{"compound": "Cs2MgSnTe4", "space_group": "I-42m, No. 121", "method": "r2SCAN+rVV10", "shear modulus [GPa]": 11, "Young's modulus [GPa]": 28}
{"compound": "zinc-blende InSb", "space_group": "F-43m, No. 216", "method": "HSE06 hybrid DFT", "remark": "without spin-orbit coupling", "computed band gap [eV]": 0.29, "experiment": "band gap 0.23 eV (zinc blende, literature experimental data extrapolated to 0 K)"}
{"compound": "Ca9Sn3N2", "space_group": "P-3m1, No. 164", "method": "r2SCAN meta-GGA", "magnetic moment [μB per atom]": 0.07}
{"compound": "Cs2BaIr", "space_group": "Cmcm", "method": "optB86b-vdW", "density [g/cm³]": 5.13, "energy above competing phases [meV/atom]": 390, "states at Fermi level [per eV per atom]": 0.59}
{"compound": "ScGa2O4", "space_group": "C2/m, No. 12", "system": "temperature: 300", "method": "Boltzmann equation in PET-MAD, on a structure that the potential relaxed and DFT didn't", "share of the lattice thermal conductivity that is tunnelling between modes at 300 K by the Boltzmann equation in a learned potential [%]": 1.55, "share of the heat-carrying phonons' scattering that is by four-phonon collisions at 300 K by the Boltzmann equation in a learned potential [%]": 4.1, "free path beyond which half of the heat is carried at 300 K by the Boltzmann equation in a learned potential [nm]": 85.1, "lattice thermal conductivity along a at 300 K by the Boltzmann equation in a learned potential [W/(m K)]": 9.83, "lattice thermal conductivity along b at 300 K by the Boltzmann equation in a learned potential [W/(m K)]": 31.14, "lattice thermal conductivity along c at 300 K by the Boltzmann equation in a learned potential [W/(m K)]": 10.63}
{"compound": "MgAl2Te4", "space_group": "I-4", "method": "HSEsol, of the electrons alone, at long wavelengths", "birefringence": 0.033, "refractive index": 2.524}
{"compound": "Cu2Ta4O11", "space_group": "C2/c, No. 15", "method": "r2SCAN+U", "computed least direct gap [eV]": 2.26}
{"compound": "Ca3PbS4", "space_group": "I4/mmm, No. 139", "method": "a fit to the RPA's screening (on r2SCAN's bands)", "inverse range of the screening [Å⁻¹]": 1.24}
{"compound": "MgNi2O3", "space_group": "Immm", "method": "r2SCAN+U", "formation energy [eV per atom]": -1.85}
{"compound": "Ag2CuVO4", "space_group": "I-4, No. 82", "method": "r2SCAN+rVV10", "density [g/cm³]": 6.10, "energy above competing phases [meV/atom]": 89, "cohesive energy [eV/atom]": 4.64, "states at Fermi level [per eV per atom]": 0.05}
{"compound": "Zr5NbN6", "space_group": "C2/m, No. 12", "method": "r2SCAN meta-GGA", "density [g/cm³]": 7.40, "energy above competing phases [meV/atom]": 44, "cohesive energy [eV/atom]": 7.10, "states at Fermi level [per eV per atom]": 0.33}
{"compound": "Os2B", "space_group": "P63/mmc, No. 194", "system": "(10-10) face", "method": "r2SCAN meta-GGA", "work function [eV]": 5.07}
{"compound": "RuRh3Al4", "space_group": "Im-3m, No. 229", "system": "spin-orbit: if heavy", "method": "r2SCAN meta-GGA", "phonon-limited resistivity at 300 K along the best direction in r2SCAN, with any correction for spin-orbit coupling [μΩ cm]": 3.03, "ratio of the highest to the lowest resistivity by direction in r2SCAN, with any correction for spin-orbit coupling": 1.00, "phonon-limited resistivity at 77 K by Ziman's formula in r2SCAN, with any correction for spin-orbit coupling [μΩ cm]": 0.30, "rise of the phonon-limited resistivity with temperature at 300 K in r2SCAN, with any correction for spin-orbit coupling [% per K]": 0.407, "Drude lifetime of the electrons at 300 K in r2SCAN, with any correction for spin-orbit coupling [fs]": 64.0, "plasma energy in r2SCAN, with any correction for spin-orbit coupling [eV]": 5.02}
{"compound": "YBi3Ge3Se9S3", "space_group": "R3c, No. 161", "method": "r2SCAN meta-GGA", "shear modulus [GPa]": 20, "Young's modulus [GPa]": 51}
{"compound": "PtRhSe2", "space_group": "R3m, No. 160", "method": "rev-vdW-DF2", "density [g/cm³]": 9.62, "energy above competing phases [meV/atom]": 153, "states at Fermi level [per eV per atom]": 0.63}
{"compound": "GeSiTe3", "space_group": "P-3", "system": "temperature: 600, bands: hse06, carriers: electrons, doping: 19", "method": "strained cells' levels (r2SCAN, without spin-orbit coupling)", "electrons' deformation potential [eV]": 1.3}